At the PET-MAD-S 1.6 (machine-learned potential) level, ScInN2 [C2/m, monoclinic] (biaxially strained by +2% in the (001) plane) shows a volume of 12.3 Å³/atom.

According to PBEsol, TaNbSe5 [P2/m] has a formation energy of -0.38 eV/atom.

According to LDA, Mg2AgZn [Fm-3m, cubic] (at a pressure of 8 GPa) has a density of states within about 0.2 eV of the Fermi level of 0.248 states/eV per atom and a mean Fermi velocity of 13.10 10⁵ m/s.

According to PBE, Ge3Si2C [I-4m2, tetragonal] has a bulk modulus of 90 GPa.

At the optB88-vdW level, rocksalt niobium carbide [Fm-3m, cubic] (biaxially strained by +0.8% in the (001) plane) shows a density of states within about 0.2 eV of the Fermi level of 0.389 states/eV per atom, a mean Fermi velocity of 7.734 10⁵ m/s, an energy relative to the unstrained cell of 3.133 meV/atom and a mean in-plane stress, positive in tension of 5.463 GPa.

At the PBEsol level, strontium titanate [P4mm, tetragonal] shows an energy relative to the Amm2 structure of 0.09 meV/atom.

According to PBEsol, PbSnZr2O6 [P4/mmm, tetragonal] has a formation energy of -2.47 eV/atom.

Experiment gives GaP (F-43m) a shear modulus of 56.5 GPa and a Young's modulus of 139 GPa (polycrystal, 298 K). At the GFN1-xTB (tight binding) level, wurtzite gallium phosphide shows a shear modulus (Hill average) of 38.69 GPa, a Young's modulus (Hill average) of 97.82 GPa, an elastic constant C11 of 125.6 GPa, an elastic constant C12 of 46.57 GPa, an elastic constant C13 of 32.82 GPa and an elastic constant C33 of 146.4 GPa.

At the HSE06@PBE level, a two-dimensional (2D) nanosheet of HfPt2SSe5 (uniaxially strained by +2% along a shortest lattice vector, transverse dimensions unchanged) (remark: doubtful) shows an electron affinity of 4.60 eV.

Measurements on InP (zinc blende, F-43m) find a highest zone-centre phonon of 305 cm⁻¹ (single crystal, 300 K, Raman scattering). At the PBE level, WZ indium phosphide (remark: without LO-TO splitting) shows a highest zone-center phonon frequency of 316 cm-1.

According to PBE+D3(BJ), PtSSe [C2/m, monoclinic] (biaxially strained by +1.5% in the (010) plane) has a longest distance from S to its first shell of neighbours of 2.409 Å and a strain normal to the (010) plane of -0.712 %.

According to rev-vdW-DF2, Sn5Ge3O8 [Cm, monoclinic] has a formation energy of -1.26 eV/atom.

In experiments on ZrTiO4 (alloy, Pbcn), the highest zone-centre phonon is 799 cm⁻¹ (Raman spectroscopy). At the PET-MAD-S 1.6 (machine-learned potential) level, zirconium titanate [P-4m2, tetragonal] (remark: without LO-TO splitting) shows a highest zone-center phonon frequency of 682 cm-1.

In experiments on ScN (Fm-3m), the bulk modulus is 221 GPa (powder, synchrotron XRD in a diamond anvil cell to 53.9 GPa). At the PBEsol level, rocksalt scandium nitride [Fm-3m, cubic] shows a bulk modulus of 215 GPa.

According to rev-vdW-DF2, PbSi5C3Ge3 [P3m1] (at 4 GPa) has a volume of 15.1 Å³/atom.

At the PBEsol level, WTiO4 [Pmmm, orthorhombic] (biaxially strained by +1.5% in the (100) plane) shows a volume of 11.0 Å³/atom.

According to PBEsol, Ag2Se [P212121] (+1.5% biaxial strain in the (001) plane, other dimensions held) has an energy relative to the unstrained cell of 4.491 meV/atom and a mean in-plane stress, positive in tension of 2.457 GPa.

According to PBEsol, Al3PAs2 [P3m1, trigonal] has a lattice constant a of 3.967 Å, a lattice constant c of 9.718 Å, a density of 3.283 g/cm³, a mean distance to the nearest neighbour of 2.412 Å, a shortest distance from P to its first shell of neighbours of 2.372 Å and a longest distance from P to its first shell of neighbours of 2.406 Å.

At the PBE level, PtPdNi2Si4 [Pm, monoclinic] (+0.75% uniaxial strain parallel to [010]) shows a calculated band gap of 0.00 eV.

According to r2SCAN, LaAsAl2O6 [R32] has a formation energy of -2.76 eV/atom.

At the MACE-MPA-0 (machine-learned potential) level, RuCoNi2Ge4 [Pm, monoclinic] (remark: without LO-TO splitting) shows a highest zone-center phonon frequency of 260 cm-1.

According to PBE0@PBE, BeCd2SSe2 [Imm2, orthorhombic] has a calculated band gap of 2.59 eV.

At the PBE level, LaRu2BiO6 [R32, rhombohedral] shows a net magnetic moment of 0.16 μB/atom.

According to PBEsol, La2TaSbO8 [Cm, monoclinic] (biaxially strained by +1% in the (010) plane) has a volume of 13.7 Å³/atom.

At the PBEsol level, Cd6S3Se2Te [Cm, monoclinic] (-0.5% uniaxial strain parallel to [001]) shows a lattice constant a of 15.77 Å, a lattice constant b of 4.275 Å, a lattice constant c of 10.09 Å, a density of 5.347 g/cm³, a mean distance to the nearest neighbour of 2.568 Å and a shortest distance from Se to its first shell of neighbours of 2.613 Å.

In the lab, PtCu3 (Pm-3m) shows a band gap of 0 eV (ordered L1_2, metallic, no gap). At the r2SCAN level, L12 PtCu3 shows a calculated band gap of 0.00 eV.

According to PET-OMAD-S (machine-learned potential), ScNi6AsP3 [P-6m2, hexagonal] has a volume of 12.1 Å³/atom.

At the HSE06@PBE level, HfSi3C4 [P3m1] (at 10 GPa) shows a calculated band gap of 1.76 eV.

According to LAK, PdAgCuSb [P3m1, trigonal] has a density of states within about 0.2 eV of the Fermi level of 0.380 states/eV per atom.

At the PET-OMAD-S (machine-learned potential) level, TaW4CN4 [P-6m2, hexagonal] shows a formation energy of -0.53 eV/atom.

According to r2SCAN, TlFePO4 [C2/c, monoclinic] has a largest spin moment on one atom of 3.650 μB.

At the PET-OMat-S+D3(BJ) (machine-learned potential) level, ScInGa2O6 [R3, rhombohedral] (R3 configuration, 100% heteroatomic pairs) shows an energy relative to the R3 order with 25% unlike pairs of 2.197 meV/atom.